LiSrSb in P63/mmc
functional: hybrid DFT (HSE06)
computed minimum vertical gap between the valence and conduction bands: 1.81 eV
ρ: 4.27 g/cm³
ΔE vs. competing phases: 8 meV per atom

TeO2 in P212121
functional: hybrid DFT (HSE06)
computed minimum vertical gap between the valence and conduction bands: 4.41 eV
computed fundamental gap including spin–orbit effects: 4.13 eV
expt.: TeO2 (P41212): optical gap 3.5 eV; TeO2 (alpha-TeO2 (paratellurite), P41212): smallest direct gap 3.79 eV (powder, diffuse reflectance spectroscopy)

barium rhodium iridium phosphide (BaRhIrP₂) in #152
functional: hybrid DFT (HSE06)
computed minimum vertical gap between the valence and conduction bands: 0.37 eV

calcium cobalt tantalum oxide (Ca₂CoTaO₆) in #148
functional: r²SCAN+U
computed minimum vertical gap between the valence and conduction bands: 2.62 eV

WTeO₅ in #4
functional: hybrid DFT (HSE06)
computed minimum vertical gap between the valence and conduction bands: 4.28 eV

Na2CdSe2 in I-42d
functional: hybrid DFT (HSE06)
computed minimum vertical gap between the valence and conduction bands: 2.24 eV

yttrium silver selenide (YAgSe₂) in #19
functional: hybrid DFT (HSE06)
computed minimum vertical gap between the valence and conduction bands: 2.05 eV

polyethylene (CH₂) in #62
functional: DFT (r2SCAN)
computed minimum vertical gap between the valence and conduction bands: 6.77 eV

thallium bismuth fluoride (TlBiF₆) in #148
functional: hybrid DFT (HSE06)
computed minimum vertical gap between the valence and conduction bands: 3.12 eV

LuSF in #129
functional: hybrid DFT (HSE06)
computed minimum vertical gap between the valence and conduction bands: 2.35 eV

hafnium molybdate (HfMo₂O₈) in #164
functional: hybrid DFT (HSE06)
computed minimum vertical gap between the valence and conduction bands: 4.87 eV

radium beryllium nitride (RaBe₂N₂) in #140
functional: hybrid DFT (HSE06)
computed minimum vertical gap between the valence and conduction bands: 1.81 eV

silver nitrate (AgNO₃) in #161
functional: hybrid DFT (HSE06)
computed minimum vertical gap between the valence and conduction bands: 3.76 eV

lithium copper zirconium sulfide (LiCuZrS₃) in #63
functional: hybrid DFT (HSE06)
computed minimum vertical gap between the valence and conduction bands: 1.35 eV

magnesium zinc oxide (MgZn₅O₆) in #157
functional: hybrid DFT (HSE06)
computed minimum vertical gap between the valence and conduction bands: 2.94 eV

In₂O₅C in #8
functional: hybrid DFT (HSE06)
computed minimum vertical gap between the valence and conduction bands: 4.08 eV
ρ: 5.40 g/cm³
ΔE vs. competing phases: 38 meV per atom